DFT results

Hf<sub>2</sub>TiN in Immm, no. 71 by r2SCAN+SOC => V/N 16.2 Å³/atom
V<sub>4</sub>CoOs<sub>3</sub> in Im-3m, no. 229 by r2SCAN (remark: doubtful) => V/N 13.3 Å³/atom
LaAuS<sub>2</sub> in C2/m, no. 12 by PBEsol => V/N 27.1 Å³/atom
NiCu<sub>4</sub>Al<sub>5</sub> in P4/mmm, no. 123 by r2SCAN+rVV10 => V/N 12.6 Å³/atom
Au<sub>4</sub>CuGa in Cmmm, no. 65 by r2SCAN+D3(BJ)-ATM => V/N 16.0 Å³/atom
Cs<sub>8</sub>K<sub>2</sub>Cu<sub>2</sub>O<sub>4</sub>TeS in I4/mmm, no. 139 by MACE-MPA-0+D3(BJ) (machine-learned potential) => V/N 34.4 Å³/atom
SnGe<sub>2</sub>SiSe<sub>8</sub> in P2, no. 3 by HSE06 => V/N 29.3 Å³/atom
Zn<sub>2</sub>SnSe<sub>3</sub>S in Cm, no. 8 by SOGGA11 => V/N 28.2 Å³/atom
Ta5Pd in P-1 by r2SCAN => V/N 17.5 Å³/atom
Zr<sub>2</sub>ZnC in Cmcm, no. 63 by PET-OMAD-S (machine-learned potential) => V/N 15.9 Å³/atom
CaZrP<sub>2</sub>O<sub>8</sub> in C2/m, no. 12 by BEEF-vdW => V/N 13.7 Å³/atom
Ti4Co in I4/m by MEAM (force field) (remark: doubtful: it relaxed to a cell whose proportions differ from the given one's by over 8%) => V/N 15.4 Å³/atom
spinel Sn<sub>3</sub>N<sub>4</sub> in Fd-3m, no. 227 by AM05 => V/N 13.2 Å³/atom
BeAg2SnS4 in I-42m, no. 121 by HSE06 => V/N 21.2 Å³/atom
CsRbAuP in Ama2 by r2SCAN => V/N 33.5 Å³/atom
Sc<sub>3</sub>Pd<sub>2</sub>Cu in P4/mmm, no. 123 by SevenNet-l3i5 (machine-learned potential) => V/N 17.9 Å³/atom
Sc<sub>5</sub>Sb<sub>3</sub>AsS in Imm2, no. 44 by MACE-MPA-0 (machine-learned potential) => V/N 23.1 Å³/atom
CaNi<sub>2</sub>AlGa in F222, no. 22 by PBEsol => V/N 16.2 Å³/atom
Hf<sub>3</sub>TaFe<sub>4</sub> in P4/mmm, no. 123 by PBEsol => V/N 14.6 Å³/atom
WC-type RuB by SevenNet-0 (machine-learned potential) => V/N 10.4 Å³/atom
Zr<sub>4</sub>PdAg in P4/mmm, no. 123 by r2SCAN => V/N 20.7 Å³/atom
isoferroplatinum (FePt<sub>3</sub>) by SevenNet-l3i5 (machine-learned potential) => V/N 14.8 Å³/atom [observed: volume 14.42 Å³/atom (diffraction)]
Ta<sub>10</sub>CuPd in P-1, no. 2 by PET-OMat-S (machine-learned potential) => V/N 17.6 Å³/atom
In<sub>2</sub>GaAlSe<sub>6</sub> in C2/c, no. 15 by HSE06 => V/N 26.9 Å³/atom